DFT results

Q: What does hybrid DFT (HSE06) give for VCuTe2 (space group P21/m)?
A: The computed VBM–CBM gap is 0.00 eV.

Q: What does HSE06+D3(BJ) give for C16H22Br6F2Sb2Sn (space group P-1)?
A: The formation enthalpy is -0.24 eV/atom.

Q: What does TM give for wolframite-type MgWO4 (space group P2/c) (-0.5% uniaxial strain along [010])?
A: The atomic volume is 10.9 Å³ per atom.
In the lab, unstrained MgWO4 (P2/c) shows a volume of 10.98 Å³/atom (diffraction).

Q: What does DFT-PBEsol give for MgZn3Hg2Te6 (space group C2) ((001) biaxial strain, ε = -1.6%)?
A: The atomic volume is 30.5 Å³ per atom.

Task: estimate the TASK result for ZnSiSbAs (space group I212121).
Answer: directional harmonic mean hole mass ⟨1/m_h*⟩⁻¹ 0.166 m_0

Task: estimate the hybrid DFT (HSE06) result for pyrochlore Gd2Sn2O7 (under +3.6% shear between [110] and [001]).
Answer: max. atomic spin moment m_s 6.844 μ_B
Measurements on unstrained Gd2Sn2O7 (pyrochlore, Fd-3m) find an ordered moment of 6 μB (for Gd, 0.1 K, powder neutron diffraction).

Task: estimate the PET-OMat-S (machine-learned potential) result for MnFe3Ni12 (space group P4/mmm) (remark: without LO-TO splitting).
Answer: highest phonon wavenumber at q = 0 (without LO–TO splitting) 283 1/cm

Q: What does r²SCAN+rVV10 give for Ag2GeSSe2 (space group Cmc21) (remark: doubtful: it includes the strain energy of another functional's geometry)?
A: The formation enthalpy is -0.24 eV/atom.